Calculated properties

crystal, space group, system, method, average volume per atom [Å³/atom], observed
GaAlAs₂, No. 156, (0001)-plane biaxial strain: +3.6%, GFN1-xTB (tight binding), 24, -
Ti, No. 225, -, LAK, 18, Ti (P63/mmc): volume 17.64 Å³/atom (diffraction)